* Zr4CN (Cmmm): PBEsol electronic density of states near the Fermi level (within about 0.4 eV) 0.598 states/eV per atom
* Ti3CN2 (P-3m1), Se substituting for N, 1 in 8: PBE (remark: doubtful: the average over energy may be far from the value at the Fermi level itself, and can even change the other way) electronic density of states near the Fermi level (within about 0.4 eV) 0.378 states/eV per atom
* Ti2NbCN2 (Amm2): PBE electronic density of states near the Fermi level (within about 0.4 eV) 0.383 states/eV per atom
* A15 PbNb3 (Pm-3n): PBEsol (remark: doubtful) electronic density of states near the Fermi level (within about 0.4 eV) 1.073 states/eV per atom
* ordered Hf0.5Zr0.5C (P4/mmm): PBEsol electronic density of states near the Fermi level (within about 0.4 eV) 0.149 states/eV per atom
* In3NAsSb (P3m1), neutral N vacancy (V_N), supercell of 24 atoms: r2SCAN electronic density of states near the Fermi level (within about 0.4 eV) 0.254 states/eV per atom
* CoSe (P63/mmc), (11-20) surface, 3.5 Å film: PBEsol electronic density of states near the Fermi level (within about 0.4 eV) 0.752 states/eV per atom
* Al3N2P (P3m1), neutral Al vacancy (V_Al) (site 6 of 6), supercell of 36 atoms: r2SCAN electronic density of states near the Fermi level (within about 0.4 eV) 0.087 states/eV per atom
* Co4YB (P6/mmm): TPSS electronic density of states near the Fermi level (within about 0.4 eV) 1.062 states/eV per atom, spin polarisation in the vicinity of the Fermi level -55.91 %, maximum local spin moment 1.620 μB; vs experimental value: ordered moment 0.6 μB (powder, for Co, neutron diffraction)
* CuAl2 (P-3m1), neutral Cu vacancy (V_Cu), supercell of 27 atoms: PBEsol electronic density of states near the Fermi level (within about 0.4 eV) 0.275 states/eV per atom
* CrSi2 (I4/mmm): vdW-DF electronic density of states near the Fermi level (within about 0.4 eV) 0.134 states/eV per atom
* LaZn2 (Fd-3m): LAK electronic density of states near the Fermi level (within about 0.4 eV) 0.492 states/eV per atom